Calculated properties

| Formula | Space group | Case | Theory | Result | expt. |
|---|---|---|---|---|---|
| Mo6CaS8 | R-3 | +0.8% uniaxial strain along [0001] | DFT (PBEsol) | lattice constant a 9.024 Å; lattice constant c 11.38 Å; density 5.414 g/cm³; mean distance to the nearest neighbour 2.425 Å; shortest distance from Mo to its first shell of neighbours 2.386 Å; longest distance from Mo to its first shell of neighbours 2.753 Å | unstrained Mo6CaS8 (rhombohedral, R-3): a = 9.19, c = 11.29 Å (hexagonal axes) |
| tetragonal zircon BiVO4 | I41/amd | at 9 GPa | DFT (PBEsol) | lattice constant a 7.116 Å; lattice constant c 6.338 Å; density 6.703 g/cm³; mean distance to the nearest neighbour 1.802 Å; shortest distance from O to its first shell of neighbours 1.702 Å; longest distance from O to its first shell of neighbours 1.702 Å | BiVO4 (dreyerite, I41/amd) at ambient pressure: density = 6.25 g/cm³ (X-ray); BiVO4 (dreyerite, zircon type, I41/amd) at ambient pressure: a = 7.303 Å (single crystal, X-ray diffraction) |
| Ge2Ga2Te5 | No. 164 | - | rev-vdW-DF2 | lattice constant a 4.121 Å; lattice constant c 16.62 Å; density 6.269 g/cm³; mean distance to the nearest neighbour 2.841 Å | - |
| marcasite-type RuAs2 | Pnnm | - | DFT (PBE) | lattice constant a 5.492 Å; lattice constant b 6.248 Å; lattice constant c 3.013 Å; density 8.059 g/cm³; mean distance to the nearest neighbour 2.468 Å | a = 5.428, b = 6.183, c = 2.969 Å (diffraction, on the paper's own axes), density = 8.364 g/cm³ (loellingite, 298 K) |